Calculated properties

Task: estimate the GW (G0W0 from PBE) result for half-Heusler SnPtHf (on the lattice of TiPtSn).
Answer: computed band gap 1.30 eV

Q: What does r2SCAN give for Pd6GeBi [R-3m]?
A: The computed band gap is 0.00 eV.

Q: What does r2SCAN+D4 give for In3GaSe4 [P3m1] (+1.2% uniaxial strain along [1-100])?
A: The computed band gap is 0.66 eV.

Task: estimate the PBEsol result for Nb3Ru2N5 [No. 166].
Answer: computed band gap 0.00 eV

Q: What does r2SCAN give for SnGeSi2O8 [No. 1] (+2.4% biaxial strain in the (001) plane, other dimensions held)?
A: The computed band gap is 3.80 eV.

Task: estimate the WC result for CuLaO2 [No. 166] (on the lattice of YCuO2).
Answer: computed band gap 2.51 eV

Q: What does HSEsol give for GaSc3YN5 [No. 160] (on the lattice of YSc3InN5)?
A: The computed band gap is 1.36 eV.

Q: What does HSE06@PBE give for NbTa3N4O4 [No. 8] (-3% biaxial strain in the (100) plane, other dimensions held)?
A: The computed band gap is 3.51 eV.

Task: estimate the HSE06@PBE result for a 2D sheet of BiSb3Se3Te3.
Answer: computed band gap 1.01 eV

Q: What does r2SCAN give for ZrSn3Te8 [R-3m]?
A: The computed band gap is 0.00 eV.

Q: What does PBEsol give for AlAsO4 [No. 152]?
A: The computed band gap is 3.97 eV.

Task: estimate the revPBE result for PdPtGeSi [No. 31] (on the lattice of PtNiGeSi).
Answer: computed band gap 0.00 eV

Task: estimate the PW91 result for GaScN2 [No. 166] (on the lattice of ScInN2).
Answer: computed band gap 1.47 eV

Task: estimate the PBEsol result for SnMgO2 [No. 74] (Imma order).
Answer: computed band gap 1.75 eV

Task: estimate the PBE+D3(BJ) result for W2S3Se [No. 8] (-1% uniaxial strain along [010]).
Answer: computed band gap 0.88 eV

Task: estimate the HSE06 result for Sc3InN4 [P4/mmm].
Answer: computed band gap 1.34 eV

Q: What does r2SCAN give for monoclinic Na3YCl6 [P21/c]?
A: The computed band gap is 5.80 eV.

Task: estimate the HSE06@PBE result for HfCl4 [No. 13].
Answer: computed band gap 5.45 eV

Task: estimate the r2SCAN result for WTa3N4 [No. 44] (+2% biaxial strain in the (010) plane, other dimensions held).
Answer: computed band gap 0.00 eV

Q: What does revPBE give for VTa2MoO8 [No. 8] (-1% biaxial strain in the (001) plane) (remark: doubtful: the gap is so narrow that the bands may be crossed or inverted)?
A: The computed band gap is 0.04 eV.

Task: estimate the HSE06 result for hexagonal LaCl3 [No. 176] (-0.8% biaxial strain in the (0001) plane).
Answer: computed band gap 5.71 eV
In the lab, unstrained LaCl3 (P63/m) shows a band gap of 7.0 eV.

Task: estimate the PBEsol result for NbCu3Se2S2 [No. 35].
Answer: computed band gap 1.42 eV

Task: estimate the LDA (VWN) result for Ga4Na [No. 139].
Answer: computed band gap 0.00 eV

Q: What does PBEsol give for soda niter (NaNO3) (+1.5% biaxial strain in the (0001) plane)?
A: The computed band gap is 3.03 eV.

Task: estimate the HSE06@PBE result for Cd2PbF6 [No. 139] (+3% biaxial strain in the (001) plane).
Answer: computed band gap 3.80 eV

Task: estimate the HSE06 result for NbTaSc2O8 [No. 3] (+1.2% uniaxial strain along [100]).
Answer: computed band gap 5.24 eV

Q: What does PW91 give for SiGe [Cm]?
A: The computed band gap is 0.52 eV.
Experiment gives Si0.5Ge0.5 (alloy, amorphous) an optical gap of 1.45 eV (film, hydrogenated a-Si,Ge:H, about 50 at.% Ge, glow discharge, Tauc plot).

Task: estimate the HSE06@PBE result for ZnCdSSe [No. 8] (+3% biaxial strain in the (010) plane).
Answer: computed band gap 1.54 eV
When Cd0.5Zn0.5S0.5Se0.5 (wurtzite, P63mc) is measured, the band gap is 2.43 eV (film, 300 K, optical transmission).

Task: estimate the PBEsol+SOC result for hexagonal LaBr3 [P63/m] (+2.4% biaxial strain in the (0001) plane).
Answer: computed band gap 2.92 eV
In experiments on unstrained LaBr3 (P63/m), the band gap is 5.3 eV.

Task: estimate the WC result for TiHfSe4 [No. 141].
Answer: computed band gap 0.76 eV

Task: estimate the r2SCAN result for a 2D sheet of Nb2S3Se (+4.8% biaxial strain in its plane).
Answer: computed band gap 0.00 eV

Q: What does GW (G0W0 from PBEsol) give for InGa3Te4 [P3m1] (remark: doubtful: the step to a band edge, which was taken from another method's bands, may not hold here)?
A: The computed band gap is 0.60 eV.